{"formula": "Pt3Zn", "sg": "I4/mmm", "xc": "OFR2", "mean atomic volume [A^3/atom]": 14.7, "measured": "Pt3Zn (Pm-3m): volume 14.75 Å³/atom (diffraction)"}
{"formula": "half-Heusler HfRuSb", "xc": "r2SCAN", "a-axis length [Å]": 6.284, "ρ [g/cm³]": 10.74, "nearest-neighbor distance averaged over all atoms [Å]": 2.721, "mean Hf–neighbor distance (4 nearest neighbors) [Å]": 2.721}
{"formula": "rhombohedral Sc₂SbAsO₆", "sg": "R3m, rhombohedral", "case": "(101̄0) plane strained biaxially by +1.6%", "xc": "PET-OMat-S+D3(BJ) (machine-learned potential)", "mean atomic volume [A^3/atom]": 15.0}
{"formula": "monoclinic CrIr₃", "sg": "P2/m, monoclinic", "xc": "PBEsol", "remark": "not the ground state; doubtful: it relaxed to a cell whose proportions differ from the given one's by over 8%", "formation energy from the elements [eV per atom]": -0.12}
{"formula": "tetragonal MgCu₂SiTe₄", "sg": "I4̄2m, tetragonal", "xc": "r2SCAN", "single-crystal elastic constant C33 [GPa]": 68.93, "single-crystal elastic constant C44 [GPa]": 31.03, "VRH Poisson's ratio": 0.332, "longitudinal wave velocity of the polycrystalline aggregate [km s⁻¹]": 4.192, "transverse elastic wave velocity in the polycrystal [km s⁻¹]": 2.102, "Debye temperature from elastic constants [K]": 231.8}
{"formula": "NbCr2", "sg": "I41/amd", "xc": "PET-OMat-S (machine-learned potential)", "ω_max(Γ) of the simulation cell [cm-1]": 390.3}
{"formula": "trigonal Sc₃In₂YN₆", "sg": "P3̄m1, trigonal", "xc": "PBEsol", "formation energy from the elements [eV per atom]": -1.24}
{"formula": "MoP", "sg": "P-6m2", "case": "+1.2% shear strain between [11-20] and [0001]", "xc": "r2SCAN", "nearest-neighbor distance averaged over all atoms [Å]": 2.441, "minimum distance from Mo to its nearest neighbors [Å]": 2.441, "longest Mo–X distance (X = first-shell neighbor) [Å]": 2.466}
{"formula": "post-perovskite calcium metastannate", "xc": "PBEsol", "Hill shear modulus [GPa]": 71.76, "Hill-averaged Young's modulus [GPa]": 184.1, "VRH Poisson's ratio": 0.283, "longitudinal wave velocity of the polycrystalline aggregate [km s⁻¹]": 6.484, "transverse elastic wave velocity in the polycrystal [km s⁻¹]": 3.569, "measured": "CaSnO3 (Pnma): shear modulus 88 GPa (powder, ultrasonic interferometry); CaSnO3 (orthorhombic, Pnma): longitudinal speed of sound 6.97 km/s (polycrystal); CaSnO3 (perovskite structure, Pnma): transverse speed of sound 3.87 km/s (polycrystal)"}
{"formula": "trigonal In₃TeSeS", "sg": "P3m1, trigonal", "xc": "PBEsol", "a-axis length [Å]": 4.151, "cell length c [Å]": 10.10, "ρ [g/cm³]": 6.427, "nearest-neighbor distance averaged over all atoms [Å]": 2.877}
{"formula": "rhombohedral BeBiO₃", "sg": "R3, rhombohedral", "xc": "HSE06", "theoretical energy gap [eV]": 2.17}
{"formula": "ZrTi2CuIn2", "sg": "I4/mmm", "xc": "PET-OMat-S (machine-learned potential)", "single-crystal elastic constant C44 [GPa]": 54.92, "VRH Poisson's ratio": 0.325, "longitudinal wave velocity of the polycrystalline aggregate [km s⁻¹]": 4.551, "transverse elastic wave velocity in the polycrystal [km s⁻¹]": 2.319, "Debye temperature from elastic constants [K]": 291.8}
{"formula": "L12 TaRh₃", "sg": "Pm3̄m, cubic", "case": "-2.4% [001] uniaxial strain", "xc": "HSE06", "remark": "without LO-TO splitting", "maximum zone-center phonon frequency (no LO-TO splitting) [cm-1]": 254}
{"formula": "NiAs-type chromium monoselenide", "sg": "P6₃/mmc, hexagonal", "xc": "RPA@PBEsol", "remark": "not the ground state; doubtful: it includes the strain energy of another functional's geometry", "formation energy from the elements [eV per atom]": -0.49}
{"formula": "hexagonal Hf₂GeN", "sg": "P6₃/mmc, hexagonal", "case": "(0001) plane strained biaxially by +1.2%", "xc": "PBEsol", "remark": "without LO-TO splitting", "maximum zone-center phonon frequency (no LO-TO splitting) [cm-1]": 532}
{"formula": "orthorhombic In₄Sb₃Se", "sg": "Pmm2, orthorhombic", "xc": "LDA", "mean atomic volume [A^3/atom]": 26.3}
{"formula": "orthorhombic TaMoAsP", "sg": "Imm2, orthorhombic", "xc": "r2SCAN", "e-ph coupling constant": 0.303, "average distance an electron travels between collisions at 300 K [nm]": 8.667}
{"formula": "Mn3Co", "sg": "Pm-3m", "xc": "r2SCAN", "remark": "doubtful: a missing or small moment may come from starting with too little spin, or none", "mean atomic volume [A^3/atom]": 10.3}
{"formula": "tetragonal silver gallium disulfide", "xc": "PBE0", "theoretical energy gap [eV]": 2.92, "measured": "band gap 2.7 eV (77 K, photoluminescence excitation)"}
{"formula": "trigonal MoVS₃Se", "sg": "P3m1, trigonal", "xc": "LDA", "remark": "doubtful", "formation energy from the elements [eV per atom]": -1.00}
{"formula": "hexagonal vanadium(II) sulfide", "sg": "P6̄m2, hexagonal", "xc": "PET-OMAD-S (machine-learned potential)", "Hill shear modulus [GPa]": 119.9, "Hill-averaged Young's modulus [GPa]": 292.4, "single-crystal elastic constant C11 [GPa]": 289.0, "single-crystal elastic constant C12 [GPa]": 97.54, "single-crystal elastic constant C13 [GPa]": 97.26, "single-crystal elastic constant C33 [GPa]": 420.3}
{"formula": "tetragonal Hf₃TiC₄", "sg": "I4/mmm, tetragonal", "xc": "r2SCAN", "ρph(300 K) in the ab plane [uOhm cm]": 18.60, "ρph(300 K) along c [uOhm cm]": 16.55, "e-ph coupling constant": 0.234, "average distance an electron travels between collisions at 300 K [nm]": 17.61}
{"formula": "orthorhombic NaYSeTe", "sg": "I2₁2₁2₁, orthorhombic", "case": "biaxially strained by +1.6% in the (001) plane, cell otherwise fixed", "xc": "PET-MAD-S 1.6 (machine-learned potential)", "strain energy [meV per atom]": 3.907, "avg. in-plane stress (+ = tension) [GPa]": 1.140}
{"formula": "AuCoP", "sg": "P4/nmm", "case": "on the lattice of RhCoP", "xc": "SOGGA", "average DOS within approximately ±0.2 eV of the Fermi level [states/eV per atom]": 0.751}